Simulation summary

Formula; Space group; Case; Method; Calculated energy band gap [eV]; measured
Sc3AlN4; Imm2; -; LDA; 0.71; -
InLiH2F2; R3m; -; RPBE; 2.32; -
orthorhombic tridymite (O2Si); C2221, no. 20; biaxially strained by +1.5% in the (001) plane, cell otherwise fixed; HSE06@PBE; 7.36; unstrained O2Si (amorphous, fused silica): band gap = 9.0 eV (298 K)
cubic Rb2Te; -; -; GGA-PBE; 1.88; Rb2Te (phase not stated): band gap = 3.3 eV
CoSSb; P213, no. 198; biaxially strained by -1.6% in the (001) plane; PBE0; 1.94; unstrained CoSSb (Pbca): band gap = 0.62 eV (single crystal, 10 K, absorption edge in optical conductivity)
layered perovskite KLaO4Ti; -; -; LDA; 2.38; band gap = 4.09 eV (powder)
zinc-blende CdTe; F-43m; +2.4% uniaxial strain along [110], other dimensions held; GLLB-SC; 1.18; unstrained CdTe (F-43m): band gap = 1.56 eV (0 K)
calcite-type CMnO3; -; -; PBE+U; 3.82; -